DFT results

tin dioxide, 2D form
functional: DFT-HSE06
calculated direct band gap: 4.618 eV

BiSbTe₃ [#11]
functional: HSE03
calculated direct band gap: 0.365 eV

YLuAl₂O₆ [#164], +1.6% biaxial strain in the (0001) plane, other dimensions held
functional: HSE06@PBE
calculated direct band gap: 5.436 eV

SnMgS₂ [#99], at 2 GPa
functional: HSE06@PBE
calculated direct band gap: 1.541 eV

Zn₆GaAl₃O₁₂ [#8], -1% uniaxial strain along [001]
functional: DFT-r2SCAN
calculated direct band gap: 1.963 eV

sodium hexafluorophosphate [#225]
functional: GW (G0W0@PBE)
calculated direct band gap: 12.34 eV

Tl₃NbSe₄ [#217], -1% biaxial strain in the (110) plane
functional: DFT-PBE
calculated direct band gap: 2.038 eV

Hf2ZrS5Se [P3m1]
functional: HSE06@PBE
calculated direct band gap: 2.182 eV

orthorhombic ZnSiN2 [Pna21]
functional: DFT-PBEsol
calculated direct band gap: 3.600 eV

HfZrGe2O8 [P2]
functional: GW (G0W0@PBE)
calculated direct band gap: 5.592 eV

TlCl [Pm-3m], on the lattice of TlBr
functional: B3PW91
calculated direct band gap: 3.311 eV
lab value: unstrained TlCl (CsCl structure, Pm-3m): smallest direct gap 3.41 eV (4.2 K, X6+ to X6-)

Au₂ZnO₄ [#141]
functional: DFT-PBEsol
calculated direct band gap: 1.404 eV

orthorhombic iron(II) disulfide, -1.5% biaxial strain in the (001) plane
functional: DFT-PBE
calculated direct band gap: 1.306 eV

W2S3Se, sheet, +1% uniaxial strain along a shortest lattice vector
functional: DFT-r2SCAN
calculated direct band gap: 1.817 eV

GeSi3O8 [Pmmm], +0.8% biaxial strain in the (001) plane
functional: vdW-DF-cx
calculated direct band gap: 3.201 eV

WMoS₃Te [#156], -1.5% biaxial strain in the (0001) plane
functional: GW (G0W0@LDA)
calculated direct band gap: 1.376 eV

Al₂Se₂ClBr [#25], +1.2% biaxial strain in the (001) plane
functional: PBE0
calculated direct band gap: 3.021 eV

CuAu-ordered GaAlN₂
functional: DFT-r2SCAN
calculated direct band gap: 3.278 eV

scandium niobate [#115]
functional: PBEsol0
calculated direct band gap: 4.248 eV
lab value: ScNbO4 (monoclinic wolframite-type, P2/c): band gap 4.8 eV (powder, UV-vis diffuse reflectance)

antifluorite potassium telluride, at 4 GPa
functional: DFT (LDA)
calculated direct band gap: 2.511 eV

Pb3Zn3STe5 [P3m1]
functional: DFT-HSE06
calculated direct band gap: 1.889 eV

Mg₄InNbO₈ [#82]
functional: HSE06@PBE
calculated direct band gap: 4.254 eV

KBaHfBiO₆ [#216], at 12 GPa
functional: DFT-HSE06
calculated direct band gap: 3.450 eV

aluminum orthoborate [#167], on the lattice of ScBO3
functional: DFT-PBE
calculated direct band gap: 3.539 eV

Na₂PtO₂ [#71]
functional: HSE06@PBE
calculated direct band gap: 3.344 eV

cadmium indium sulfide [#82]
functional: GLLB-SC
calculated direct band gap: 2.971 eV
lab value: CdIn2S4 (spinel, Fd-3m): smallest direct gap 2.62 eV (300 K, allowed transition, optical)

In₃GaTe₂Se₂ [#156], -4.5% uniaxial strain along [1-100]
functional: HSE03
calculated direct band gap: 0.927 eV

Li₃Te₄TaO₁₂ [#1], -1.5% biaxial strain in the (001) plane
functional: HSE06@PBE
calculated direct band gap: 4.341 eV

S [P3121]
functional: GW (G0W0@PBE)
calculated direct band gap: 3.187 eV

KAu3O2 [P-3m1]
functional: HSE06@PBE
calculated direct band gap: 2.740 eV

Ba2TiSnO6 [P4mm], +2% biaxial strain in the (001) plane
functional: DFT-PBEsol
calculated direct band gap: 2.430 eV

HZO [#115], +3% uniaxial strain along [110]
functional: GW (G0W0@PBE)
calculated direct band gap: 5.619 eV